Simulation summary

formula, space group, system, measured, method, remark, result
InGaN2, "R3m, no. 160", uniaxial strain ε = +0.5% along [0001], -, PET-OMAD-S (machine-learned potential), -, volume 13.5 Å³/atom
KNa3O2, "Pn-3m, no. 224", -, -, WC, -, vt (polycrystal) 2.633 km s⁻¹; Debye temperature from elastic wave velocities 345.8 K
ε-titanium hydride, "I4/mmm, no. 139", pressure: 7.5 GPa, -, DFT (PBE), -, "DOS within ~0.2 eV of EF 0.340 states/eV per atom; Fermi-surface average of vF 2.726 10⁵ m/s; Drude plasma energy ħω_p averaged over directions 3.266 eV; basal-plane Drude plasma energy ħω_p 3.188 eV; bare c-axis plasma frequency ωp,c 3.418 eV; orientation-averaged ρλ product 15.29 10⁻¹⁶ Ω m²"
Sr2PdO3, Immm, -, -, DFT (PBEsol), -, Debye temperature from elastic wave velocities 430.5 K
aluminum antimonide, "F-43m, no. 216", +3% isotropic strain within the (001) plane, "unstrained AlSb (zincblende, F-43m): band gap = 1.63 eV", PBE+SOC, -, computed band gap 0.69 eV
HfTi2N3, "I4/mmm, no. 139", -, -, r2SCAN meta-GGA, -, min. optical phonon freq. at Γ (imag. as negative) 162.5 1/cm
In4SbN3, "P-43m, no. 215", -, -, DFT-LDA, doubtful, DOS within ~0.4 eV of EF 0.255 states/eV per atom
rock-salt magnesium selenide, -, -, -, DFT (PBEsol), -, Poisson's ratio (Voigt–Reuss–Hill average) 0.223; polycrystalline longitudinal sound velocity 5.427 km s⁻¹; vt (polycrystal) 3.241 km s⁻¹; Debye temperature from elastic wave velocities 392.1 K
fcc copper, -, -, volume = 11.81 Å³/atom (diffraction), DFT (PBEsol), -, volume 11.4 Å³/atom
hexagonal diamond Si, P63/mmc, -, "Si (Fd-3m): shear modulus = 68.9 GPa, Young's modulus = 161 GPa (polycrystal, approximate value)", DFT (PBEsol), -, Hill-averaged shear modulus GH 60.97 GPa; E_Hill 150.2 GPa; elastic modulus C11 185.7 GPa; elastic modulus C12 53.46 GPa; elastic modulus C13 37.83 GPa
BaMg2Sb2, P-3m1, on the lattice of BaMg2Bi2, -, GLLB-SC, -, effective mass of electrons 0.35 m0
CdPb2S2Se, I4/mmm, -, -, DFT (PBE), -, volume 26.2 Å³/atom
Y4PS3, "Pm-3m, no. 221", -, -, DFT (PBEsol), -, volume 20.7 Å³/atom
defect chalcopyrite HgAl2Te4, -, -, -, DFT (PBE), -, volume 33.7 Å³/atom
Ni3Si, Pm-3m, "-2.4% uniaxial strain along [110], other dimensions held", -, GFN1-xTB (tight binding), -, E(ε) − E(0) 1.564 meV/atom; uniaxial stress (tension positive) -2.309 GPa
BaPb2P2, P-3m1, -, -, DFT (PBEsol), without LO-TO splitting, highest phonon wavenumber at q = 0 (without LO–TO splitting) 220 1/cm
half-Heusler TiCoAs, -, -, -, r2SCAN meta-GGA, -, effective mass of electrons 2.61 m0
TiMoC, "I4_1md, no. 109", -, -, DFT (PBEsol), -, min. optical phonon freq. at Γ (imag. as negative) 182.3 1/cm; phonon-limited in-plane resistivity ρab at 300 K 65.27 micro-ohm cm; c-axis electron-phonon resistivity at 300 K 100.9 micro-ohm cm; λep 0.548; electronic mean free path at T = 300 K 2.162 nm
Li2AuGa, F-43m, -, volume = 14.81 Å³/atom (diffraction), DFT (PBEsol), -, volume 14.4 Å³/atom
half-Heusler TiPtGe, -, -, -, DFT-LDA, -, effective mass of electrons 0.51 m0
BeZnSe2, "R3m, no. 160", +1% isotropic strain within the (0001) plane, -, HSE06@PBE, -, computed band gap 3.37 eV
Hf2CO, "P-3m1, no. 164", constrained to the Hf2CN lattice, -, DFT (PBEsol), -, mean distance to the closest neighbouring atom 2.257 Å; mean bond length between the O site and its 6 nearest neighbours 2.338 Å
B2 AuZn, Pm-3m, -, volume = 15.58 Å³/atom (diffraction), DFT (PBEsol), -, volume 15.3 Å³/atom
CdCl2-type cadmium bromide, -, +2.4% isotropic strain within the (0001) plane, -, rev-vdW-DF2, without LO-TO splitting, highest phonon wavenumber at q = 0 (without LO–TO splitting) 148 1/cm
Ru2RhAg, "P3m1, no. 156", -, -, DFT (PBEsol), -, room-temperature resistivity 15.9 micro-ohm cm
CdZn3O4, "P-43m, no. 215", constrained to the MgZn3O4 lattice, -, DFT (PBE), -, effective mass of electrons 0.08 m0
AuCu3-type LaPd3, -, -, -, r2SCAN meta-GGA, -, Fermi-surface average of vF 7.815 10⁵ m/s; Drude plasma energy ħω_p averaged over directions 4.620 eV; orientation-averaged ρλ product 18.86 10⁻¹⁶ Ω m²
K4ZnP2, "R-3m, no. 166", -, -, DFT (PBEsol), -, Hill-averaged shear modulus GH 8.94 GPa; E_Hill 23.08 GPa; elastic modulus C11 33.35 GPa; elastic modulus C12 11.04 GPa; elastic modulus C13 8.06 GPa; elastic modulus C33 45.58 GPa
Zr2TaB6, "R-3m, no. 166", -, -, PET-OMAD-S (machine-learned potential), -, Hill-averaged shear modulus GH 203.4 GPa; E_Hill 471.2 GPa; ω_max(Γ) of the simulation cell 767.3 1/cm; ZrB2–TaB2 mixing energy (P6/mmm endmembers as reference) -19.17 meV/atom; Poisson's ratio (Voigt–Reuss–Hill average) 0.158; polycrystalline longitudinal sound velocity 7.827 km s⁻¹
LaCu2, "P6/mmm, no. 191", constrained to the LaGa2 lattice, -, DFT (PBEsol), -, B0 42 GPa
Cs2NaBiCl6, Fm-3m, -, "volume = 31.87 Å³/atom (298 K, diffraction)", PET-OMat-S (machine-learned potential), -, volume 33.8 Å³/atom
rutile tin dioxide, -, pressure: 4 GPa, -, DFT (PBEsol), -, hole eff. mass (directional harmonic avg.) 1.358 m0